Ag2HgGeS2Se2 (C2) | GGA-PBEsol | K_0: 53 GPa
AuHf4GeN2 (P-6m2, No. 187) | MACE-MPA-0 (machine-learned potential) | K_0: 150 GPa
Al3Hf4 (P6/mmm, No. 191) | r²SCAN | ρ_ph(300 K) in the ab plane: 32.94 μΩ-cm | electronic mean free path ℓ at 300 K: 11.58 nm
CsNaIn2Br4 (P2/m) | r2SCAN+SOC | calculated energy gap: 2.14 eV
Al2SSe2 (Cc, No. 9), +2% isotropic strain within the (010) plane | GGA-PBEsol | frequency of the lowest Γ-point optical mode (negative values denote imaginary frequencies): 65.24 cm⁻¹ | mean electronic dielectric constant ε_∞: 5.689 | n_∞ (orientational average): 2.385
phi-In2Ag (I4/mcm, No. 140), pressure: 0.5 GPa | GGA-PBEsol (remark: without LO-TO splitting) | highest phonon wavenumber at q = 0 (without LO–TO splitting): 176 cm⁻¹
LuY3Ba4O10 (Cm, No. 8), -3% isotropic strain within the (010) plane | PET-OMat-S (machine-learned potential) | energy difference ΔE with respect to the unstrained lattice: 15.50 meV per atom | mean in-plane normal stress in the tension-positive convention: -4.634 GPa
AgNCO (P2_1/m, No. 11), under uniaxial strain of -4.5% in the [100] direction, other dimensions fixed | PET-MAD-S 1.6+D3(BJ) (machine-learned potential) (remark: without LO-TO splitting) | highest phonon wavenumber at q = 0 (without LO–TO splitting): 2226 cm⁻¹ [lab value: unstrained AgNCO (P21/m): highest zone-centre phonon 2152 cm⁻¹ (powder, FT-IR absorption)]
Ba4SnSiO8 (Pm) | r²SCAN (remark: doubtful) | directional harmonic mean hole mass ⟨1/m_h*⟩⁻¹: 4.955 m0
TlKH2Br4 (I422, No. 97) | B3LYP | atomic volume: 31.0 A^3/atom
Bi2CdK4 (R-3m, No. 166) | PET-OMAD-S (machine-learned potential) | ΔE_f: -0.35 eV/atom
YCaS2 (R-3m, No. 166) | PET-OMat-S (machine-learned potential) | ΔE_f: -2.08 eV/atom
Hg4CdSe5 (I-4, No. 82) | PET-OMAD-S (machine-learned potential) | frequency of the lowest Γ-point optical mode (negative values denote imaginary frequencies): 20.58 cm⁻¹
AgTaWMo (Pm) | HSE12s | calculated energy gap: 0.00 eV
In4P2BiSb (P-4m2, No. 115) | r²SCAN | ρ_calc: 5.714 g cm⁻³ | avg. NN distance r_NN: 2.672 angstrom | unit-cell parameter a: 4.430 angstrom | lattice constant c: 12.62 angstrom | average distance from the In site to the atoms in its nearest-neighbour shell: 2.679 angstrom
AlInSc2N4 (Cmmm, No. 65) | r²SCAN | atomic volume: 11.0 A^3/atom